DFT results

Task: estimate the MACE-MPA-0 (machine-learned potential) result for Pt2Si [P-62m] (+2.4% biaxial strain in the (0001) plane).
Answer: atomic volume 15.0 A^3/atom
Measurements on unstrained Pt2Si (I4/mmm) find a volume of 15.49 Å³/atom (diffraction).